First-principles data

Measurements on BaB6 (Pm-3m) find a Debye temperature of 824 K. According to PET-OMAD-S (machine-learned potential), BaB$_{6}$ (space group Pm$\bar{3}$m) has an aggregate compressional wave velocity V$_{P}$ of 8.866 km s⁻¹, a speed of sound (shear waves, polycrystal) of 5.805 km s⁻¹ and a Debye temperature from elastic constants of 852.9 K. According to r2SCAN+SOC, ThPt$_{3}$ (space group Pm$\bar{3}$m) has a theoretical E$_{gap}$ of 0.0 eV. At the PBEsol+U level, HfSiO$_{4}$ (space group F$\bar{4}$3m) shows a theoretical lowest direct bandgap of 4.917 eV. According to DFT-PBEsol, SrHfNi₂Sb₂ (space group R3m) has a unit cell dimension a of 4.322 Å, a lattice parameter c of 23.81 Å, a calculated density of 8.109 g/cc, an average nearest-neighbor distance of 2.592 Å, a minimum first-shell distance around Ni of 2.379 Å and a longest Ni bond length in the first coordination shell of 2.660 Å. In experiments on ZrN (Fm-3m), the shear modulus is 159 GPa (NaCl type), the Young's modulus is 510 GPa (fcc), the C11 is 471 GPa (rock salt) and the C12 is 88 GPa (rock salt). At the DFT (LDA) level, B1 ZrN shows an average DOS within approximately ±0.2 eV of the Fermi level of 0.316 states/eV per atom, a mean Fermi velocity ⟨v$_{F}$⟩ of 10.68 10⁵ m/s, a G$_{VRH}$ of 167.4 GPa, an E$_{Hill}$ of 418.6 GPa, a C$_{11}$ of 619.7 GPa and a C$_{12}$ of 109.7 GPa. At the SevenNet-l3i5 (machine-learned potential) level, PtCrO$_{2}$ (space group C2/m) (+3% uniaxial deformation along [001]) shows a mean atomic volume of 12 A^3/atom. At the HSE06@PBE level, Ge$_{2}$SnSiO$_{8}$ (space group Pm) ((001) in-plane biaxial strain of +1%, no out-of-plane cell relaxation) shows a theoretical E$_{gap}$ of 3.3 eV. According to DFT-PBE, a 2D slab of NbS$_{2}$ (-3% in-plane uniaxial strain perpendicular to the shortest lattice vector) has an average nearest-neighbor distance of 2.461 Å, a z$_{max}$ − z$_{min}$ of the atomic positions of 3.139 Å, a minimum first-shell distance around S of 2.461 Å, a longest S bond length in the first coordination shell of 2.483 Å and an in-plane transverse strain of 1.367 %. According to vdW-DF, ZnSnSSe (space group Amm2) (at 6 GPa) has a theoretical E$_{gap}$ of 0.0 eV. According to PET-OMAD-S (machine-learned potential), LaCd$_{4}$ (space group I4/mmm) has a C$_{11}$ of 48.70 GPa, a C$_{12}$ of 67.12 GPa, a C$_{13}$ of 49.03 GPa, a C$_{33}$ of 88.65 GPa and a C$_{44}$ of 27.18 GPa. According to DFT-PBEsol, MgYGaSnN$_{4}$ (space group Pm) has a formation energy from the elements of -0.7 eV per atom. In experiments on MgF2 (tetragonal, P42/mnm), the density is 3.177 g/cm³ (single crystal, 298 K). According to DFT-PBE, pyrite-type MgF$_{2}$ has a unit cell dimension a of 5.001 Å, a calculated density of 3.309 g/cc, an average nearest-neighbor distance of 2.042 Å and a shortest distance between magnesium and a neighbouring atom of 2.042 Å. Experiment gives GaAl3N4 (alloy, P63mc) a band gap of 5.2 eV (film, doped, 295 K, photoluminescence). According to HSE06@PBE, GaAl3N4 (space group Cm) has a theoretical lowest direct bandgap of 4.853 eV. According to DFT-PBE, CuAlAsBr (space group I2$_{1}$2$_{1}$2$_{1}$) (biaxial ε$_{∥}$ = +1.6%, (001) plane) has an E$_{strained}$ − E$_{unstrained}$ of 3.150 meV/atom and a half-trace of the in-plane stress tensor (compression negative) of 1.240 GPa. According to RPBE, Sr$_{2}$HfSnO$_{6}$ (space group I4/m) (remark: doubtful) has a hole eff. mass (directional harmonic avg.) of 2.295 m_0. According to MS2, MgYAuPb (space group F-43m) (+2% biaxial strain in the (001) plane, other dimensions held) has an E$_{strained}$ − E$_{unstrained}$ of 7.244 meV/atom and a half-trace of the in-plane stress tensor (compression negative) of 2.628 GPa. According to DFT-PBE, trigonal WNbS₃Se (space group P3m1, #156) (using the WVS₃Se cell parameters) has an average DOS within approximately ±0.2 eV of the Fermi level of 0.429 states/eV per atom. As measured, InSe (P63/mmc) at ambient pressure has a band gap of 1.27 eV (300 K, optical absorption). According to DFT (LDA), β-InSe (space group P6$_{3}$/mmc) (at 1 GPa) has a theoretical lowest direct bandgap of 0.232 eV. According to DFT-PBEsol, Cu$_{4}$TiS$_{4}$ (space group I$\bar{4}$2m) has a theoretical lowest direct bandgap of 1.738 eV. According to PET-OMAD-S (machine-learned potential), NbTaSi$_{4}$ (space group F222) (remark: without LO-TO splitting) has a maximum zone-center phonon frequency (no LO-TO splitting) of 409 cm^-1. According to DFT-r2SCAN, WC-type MoC (remark: without LO-TO splitting) has a maximum zone-center phonon frequency (no LO-TO splitting) of 607 cm^-1. Experimentally, NiZn (P4/mmm) has a volume of 12.19 Å³/atom (diffraction). At the DFT-PBE level, L10 NiZn (space group P4/mmm) shows a mean atomic volume of 12 A^3/atom. According to r2SCAN+D3(BJ), SiH (space group P$\bar{3}$m1) (biaxial ε$_{∥}$ = -3%, (0001) plane) (remark: doubtful) has a hole eff. mass (directional harmonic avg.) of 0.292 m_0. At the revTPSS level, LaBiRu$_{2}$O$_{6}$ (space group R3) (remark: doubtful: it includes the strain energy of another functional's geometry) shows a formation energy from the elements of -1.5 eV per atom. According to DFT-PBEsol, Ca2NCl (space group R-3m) (-1% uniaxial strain along [0001]) has an E$_{strained}$ − E$_{unstrained}$ of 0.591 meV/atom and a uniaxial normal stress (compression negative) of -1.022 GPa. At the DFT-PBE level, InGaAlSb$_{3}$ (space group Cm) (initial space group Cm, form 2) (remark: doubtful: it includes the strain energy of another functional's geometry) shows a total energy per atom with respect to the Cm (form 1) polymorph of -5.36 meV/atom. At the DFT-PBEsol level, L12 ScIn$_{3}$ shows a G$_{VRH}$ of 27.13 GPa, an E$_{Hill}$ of 71.57 GPa, a C$_{11}$ of 103.6 GPa, a C$_{12}$ of 46.98 GPa, a C$_{44}$ of 26.38 GPa and an isotropic Poisson ratio (VRH) of 0.319. According to DFT-PBE, Mg3ZnO4 (space group Imm2) (+2% uniaxial strain along [100]) has a mean atomic volume of 12 A^3/atom. Experiment gives GaN (F-43m) a Knoop hardness of 1830 kgf/mm², or 17.95 GPa (zincblende). Experiment gives GaN (F-43m) a Young's modulus of 293 GPa (film, Berkovich nanoindentation). Experiment gives GaN (P63mc) a shear modulus of 118 GPa and a Poisson's ratio of 0.23 (biaxial strain, survey of literature data, x-ray lattice strain). Experiment gives GaN (wurtzite, P63mc) a longitudinal speed of sound of 8 km/s. At the GFN1-xTB (tight binding) level, zinc-blende GaN (space group F-43m) shows a G$_{VRH}$ of 54.32 GPa, an E$_{Hill}$ of 137.2 GPa, a ΔE relative to the WZ phase of -10.80 meV/atom, an isotropic Poisson ratio (VRH) of 0.263, an empirical Vickers hardness estimate of 8.202 GPa and an aggregate compressional wave velocity V$_{P}$ of 5.603 km s⁻¹. Measurements on MnFe2Si (Fm-3m) find a saturation moment per atom of 0.55 μB (polycrystal, 3 K, vibrating sample magnetometry). According to PW91, L21 MnFe$_{2}$Si (remark: not the ground state) has a magnetization M of 0.8 μB/atom. At the DFT-PBEsol level, Ag7In5 (space group Imm2) (+1.6% uniaxial strain along [100]) shows a mean atomic volume of 19 A^3/atom. When unstrained BaTiO3 (Pm-3m) is measured, the band gap is 3.41 eV (thermal gap from high-temperature equilibrium conductivity (above 600 C), conductivity minimum vs PO2). At the HSE03 level, BaTiO$_{3}$ (space group Pm$\bar{3}$m) (fixed SrTiO$_{3}$ cell) shows a theoretical E$_{gap}$ of 3.1 eV.